Calculations on CaCuLa2Sr (P4/mmm) with DFT (r2SCAN) yield a volume of 39.0 Å³ per atom.
Experimentally, Ta2Se3 (P21/m) has a = 6.495, b = 3.408, c = 9.206 Å (cell quoted from ICSD 42982, on the paper's own axes). Experimentally, unstrained Ta2Se3 (Mo2S3 type, P21/m) has a density of 10.04 g/cm³ (X-ray density, X-ray diffraction). Calculations on Ta2Se3 (P21/m) (-3% biaxial strain in the (010) plane) with DFT (r2SCAN) yield a lattice constant a of 6.415 Å, a lattice constant b of 3.503 Å, a lattice constant c of 8.992 Å, a density of 10.16 g/cm³, a mean distance to the nearest neighbour of 2.556 Å and a shortest distance from Se to its first shell of neighbours of 2.495 Å.
With DFT (r2SCAN), we obtain for Hf3OZr (Pm-3m) a Poisson's ratio (Hill average) of 0.260, a longitudinal speed of sound in a polycrystal of 4.644 km/s, a transverse speed of sound in a polycrystal of 2.646 km/s and an elastic Debye temperature of 332.9 K.
Experimentally, SZn (8-layer polytype, P63mc) has a volume of 19.71 Å³/atom (diffraction). With r2SCAN-L, we obtain for rocksalt SZn (Fm-3m) a volume of 16.4 Å³ per atom.
With DFT (r2SCAN), we obtain for Al2MnS2Se2 (P1) a lowest optical phonon at the zone centre (negative if imaginary) of 90.87 cm⁻¹.
Experimentally, CoGaMn2 (F-43m) has a band gap of 0 eV (metallic, no gap). Calculations on CoGaMn2 (P4mm) with DFT (r2SCAN) yield a calculated band gap of 0.00 eV.
With hybrid DFT (HSE06), we obtain for Mg2Se3SiTe (Cm) a calculated band gap of 3.25 eV.
With DFT-PBEsol, we obtain for Ag2Cd2In2Se5Te (P1) (remark: without LO-TO splitting) a highest zone-center phonon of 216 cm⁻¹.
With DFT-PBEsol, we obtain for GeSi (P-6m2) (remark: doubtful: two programs disagree under PBEsol) a mean lattice thermal conductivity at 300 K of 72.14 W/(m K) and a lattice thermal conductivity along the c axis at 300 K of 56.69 W/(m K).
Measurements on Ni2Si2Zr (I4/mmm) find a volume of 13.61 Å³/atom (diffraction). Calculations on Ni2Si2Zr (I4/mmm) with MACE-MPA-0 (machine-learned potential) yield a volume of 13.7 Å³ per atom.
With hybrid DFT (HSE06), we obtain for Li3O4Rh (Cmmm) ((010) biaxial strain, ε = -1%) a volume of 8.6 Å³ per atom.
With HISS, we obtain for tetragonal C2Y (I4/mmm) a density of states within about 0.2 eV of the Fermi level of 0.215 states/eV per atom and a mean Fermi velocity of 10.83 10⁵ m/s.
Calculations on L12 TiPt3 (Pm-3m) (on the lattice of HfPt3) with SevenNet-0 (machine-learned potential) (remark: without LO-TO splitting) yield a highest zone-center phonon of 99 cm⁻¹.
Calculations on Ti2RhPtAl2 (P-6m2) with DFT-PBEsol yield a density of states within about 0.2 eV of the Fermi level of 0.564 states/eV per atom, a shear modulus (Hill average) of 47.69 GPa, a Young's modulus (Hill average) of 131.0 GPa, an elastic constant C11 of 302.1 GPa, an elastic constant C12 of 145.2 GPa and an elastic constant C13 of 103.7 GPa.
Calculations on AuBS2 (P21) with PET-OMAD-S (machine-learned potential) yield a bulk modulus of 63 GPa.
Calculations on B2CNiRhY (I-4m2) with SevenNet-l3i5 (machine-learned potential) yield a shear modulus (Hill average) of 45.26 GPa, a Young's modulus (Hill average) of 125.6 GPa, an elastic constant C11 of 232.9 GPa, an elastic constant C12 of 148.7 GPa, an elastic constant C13 of 165.0 GPa and an elastic constant C33 of 271.0 GPa.
Calculations on Cd2PbSeSnTe3 (Pm) with r2SCAN50+SOC yield a volume of 33.8 Å³ per atom.
With DFT-PBEsol, we obtain for β-O3Te (remark: without LO-TO splitting) a highest zone-center phonon of 797 cm⁻¹.
Calculations on O16Sc7Sr4Y (Pm) (at p = 4 GPa) with PET-OMAD-S (machine-learned potential) yield a volume of 12.2 Å³ per atom.
With DSH, we obtain for CaFH2Rb (P4/mmm) (-0.8% [100] uniaxial strain) a calculated smallest direct gap of 6.149 eV.
Calculations on Al2GaN4Sc (P-42m) with DFT-PBEsol yield a volume of 11.6 Å³ per atom.
With PET-OMat-S (machine-learned potential), we obtain for Cd3ZnS3Te (P3m1) (-3% biaxial strain in the (0001) plane) an energy relative to the unstrained cell of 11.94 meV/atom and a mean in-plane stress, positive in tension of -2.451 GPa.
Calculations on In5PAs2Sb2 (Imm2) with SOGGA yield a volume of 29.7 Å³ per atom.
With DFT (r2SCAN), we obtain for L12-ordered Fe3Pt a formation energy of -0.15 eV per atom.